Computed values

TaMn2 Laves phase, without spin polarization | r²SCAN | energy of formation: 0.07 eV/atom; vs observed: TaMn2 (C14 Laves, MgZn2-type, P63/mmc): formation enthalpy -43.51 kJ/mol (high-temperature direct synthesis calorimetry)
RbCrMo2O8 (#147) | r2SCAN+rVV10 | energy of formation: -2.27 eV/atom